Calculated properties

| compound | space group | functional | volume [Å³/atom] | experiment |
|---|---|---|---|---|
| Sr3RaBr8 | I4/mmm | r2SCAN+rVV10 | 34.9 | - |
| PuPtRa2O6 | Fm-3m | DFT-r2SCAN | 15.3 | - |
| In9Co4Y11 | Cmmm | DFT-r2SCAN | 23.9 | - |
| KCoAsO4 | R-3 | r2SCAN+U | 15.1 | - |
| Zn2Ir2Co2TiHf | P-4m2 | DFT-r2SCAN | 14.0 | - |
| NbMnLi3O6 | C2 | r2SCAN+U | 9.8 | - |
| Mg2AgAu4Al | R-3m | DFT-r2SCAN | 17.0 | - |
| C8H2I3NO4Pb | P31 | r2SCAN+rVV10 | 16.0 | - |
| CdCaRb2Br6 | P21/c | r2SCAN+rVV10 | 32.8 | - |
| NiSc3Y3 | C2/m | DFT-r2SCAN | 26.1 | - |
| C38H30CuN4O4 | P-1 | r2SCAN+rVV10 | 9.2 | - |
| PdRhBaSi2 | I-4m2 | DFT-r2SCAN | 21.2 | - |
| Bi2AuPd4 | C2/m | DFT-r2SCAN | 18.9 | - |
| Cs2AmF8 | I4/mmm | DFT-r2SCAN | 25.1 | - |
| C14H28Eu2N4O24 | P-1 | r2SCAN+rVV10 | 9.3 | - |
| PtNd2BaO5 | P4/mbm | DFT-r2SCAN | 15.2 | PtNd2BaO5 (P-4b2): volume 15.00 Å³/atom (diffraction) |
| Pu2LaO6 | Immm | DFT-r2SCAN | 13.5 | - |
| Mo2WV5 | Pbam | DFT-r2SCAN | 14.2 | - |
| GaZn3Cu2 | C2/m | DFT-r2SCAN | 13.6 | - |
| Ca3NiP2 | Pnma | DFT-r2SCAN | 21.4 | - |
| AlZr | Pbcm | DFT-r2SCAN | 19.6 | - |
| Pt2NiTi3 | Cmmm | DFT-r2SCAN | 14.7 | - |
| BiZn2Y5 | I4/mcm | DFT-r2SCAN | 26.9 | - |
| SrCu3In3 | Pmmn | DFT-r2SCAN | 20.3 | - |
| ordered In0.2Al0.8Sb | Imm2 | r2SCAN+rVV10 | 30.2 | - |
| VTa8C4S8 | R-3m | DFT-r2SCAN | 15.6 | - |
| CoW3B4 | Pmm2 | DFT-r2SCAN | 9.8 | - |
| ZnPtY2 | Fm-3m | DFT-r2SCAN | 21.7 | - |
| SrNpIrO6 | P-31c | DFT-r2SCAN | 15.0 | - |
| CdDy2Ge4O12 | P-1 | DFT-r2SCAN | 13.9 | - |
| C15H17N3O5 | P21 | r2SCAN+rVV10 | 9.0 | - |
| PtPdRhW | P4mm | DFT-r2SCAN | 14.9 | - |